Simulation summary

| compound | space group | case | functional | mean atomic volume [Å³/atom] | experiment |
|---|---|---|---|---|---|
| AcGaF6 | R-3m | under 8 GPa pressure | DFT-HSE06 | 12.1 | - |
| InGa2BP4 | R3m | +1% biaxial strain in the (0001) plane | DFT-r2SCAN | 19.7 | - |
| TiNb | Imma | - | LAK | 18.6 | - |
| gamma-FeSi2 | - | - | DFT-HSE06 | 12.5 | FeSi2 (P4/mmm): volume 12.47 Å³/atom (diffraction) |
| ordered GeS0.5Se0.25Te0.25 | Cm | under 1.5 GPa pressure | DFT-PBEsol | 21.1 | - |
| TiMo2Ni9 | Fmmm | - | PET-OMat-S (machine-learned potential) | 11.8 | - |
| Al7P2As3N2 | R3m | - | SevenNet-l3i5 (machine-learned potential) | 18.6 | - |
| TiMo3CN3 | Pm-3m | - | DFT-r2SCAN | 10.0 | - |